Simulation summary

PBEsol gives a (11-20)-oriented TaNbC surface (P3m1, No. 156) (t_film = 7.8 Å) (remark: doubtful: it includes the strain energy of another functional's geometry) a surface energy γ of 3.5 J m-2.

PBEsol gives a (100)-oriented Ti4CN surface (I-4m2, No. 119) (t_film = 8.3 Å) a vacuum work function of 3.6 eV.

PBEsol gives a (100)-oriented tungsten diarsenide surface (C2/m, No. 12) (t_film = 11.9 Å) a DOS within ~0.2 eV of E_F of 0.572 states/eV per atom.

PBEsol predicts that a (001)-oriented scheelite-type zirconium orthogermanate surface (t_film = 10.5 Å) has a VBM depth below vacuum of 7.6 eV.

HSE06@PBE predicts that a (11-20)-oriented CuPt-ordered In0.5Al0.5P surface (R3m, No. 160) (t_film = 10.1 Å) has a calculated direct band gap of 2.122 eV. Measurements on In0.5Al0.5P (zincblende random alloy, F-43m) find a smallest direct gap of 2.6 eV (film, low-temperature optical absorption).

PBE predicts that the (100) surface of Co2Si (Pnma) (9.8 Å film) has a calculated E_g of 0.0 eV. In experiments on bulk Co2Si (Pnma), the band gap is 0 eV (metallic, no gap).

SCAN gives a sheet of In2SeS (Pm) (1 layer) a VBM depth below vacuum of 6.4 eV.

rev-vdW-DF2 predicts that a two-dimensional crystal of cobalt ditelluride (P-3m1, No. 164) (N = 3 layers) has a DOS within ~0.2 eV of E_F of 0.553 states/eV per atom.

PBE gives the (110) surface of NiIr (P4/mmm) (3.8 Å film) a mean nearest-neighbour distance of 2.497 Å, a slab thickness between the outermost nuclei of 1.787 Å and a minimum atomic pair distance r_min of 2.497 Å.

optB88-vdW predicts that K3AuSi4 (Pmmn, No. 59) (remark: doubtful: it includes the strain energy of another functional's geometry) has a formation enthalpy of -0.2 eV per atom.

PBE gives a (11-20)-oriented B2PSb surface (P3m1, No. 156) (t_film = 3.5 Å) a VBM depth below vacuum of 5.1 eV.

MACE-MPA-0 (machine-learned potential) gives ordered Ge0.5Sn2Si0.5N4 (Pm, No. 6) a V/N of 15 A^3/atom.

MACE-MPA-0 (machine-learned potential) gives Li4ZrPbO6 (C2, No. 5) a V/N of 11 A^3/atom.

PBEsol predicts that the (11-20) facet of cesium hexafluoroniobate(V) (R-3, No. 148) (t_film = 12.0 Å) has a mean nearest-neighbour distance of 2.047 Å, a slab thickness between the outermost nuclei of 10.82 Å and a minimum atomic pair distance r_min of 1.890 Å.

PBEsol gives the (110) surface of IrInBi (F-43m) (4.6 Å film) a DOS within ~0.2 eV of E_F of 0.632 states/eV per atom.

PBEsol predicts that Ti4Pt4Sn3Pb (P-43m, No. 215) has a directional harmonic mean hole mass ⟨1/m_h*⟩⁻¹ of 0.703 m_e, a shear modulus (VRH average) of 57.01 GPa, an E_VRH of 151.6 GPa, a Γ-point frequency of the computational cell's topmost phonon branch of 259.8 1/cm, an energy relative to the composition-weighted average of TiPtSn and TiPtPb in their F-43m forms of -0.356 meV atom⁻¹ and a Poisson's ratio (Voigt–Reuss–Hill average) of 0.329.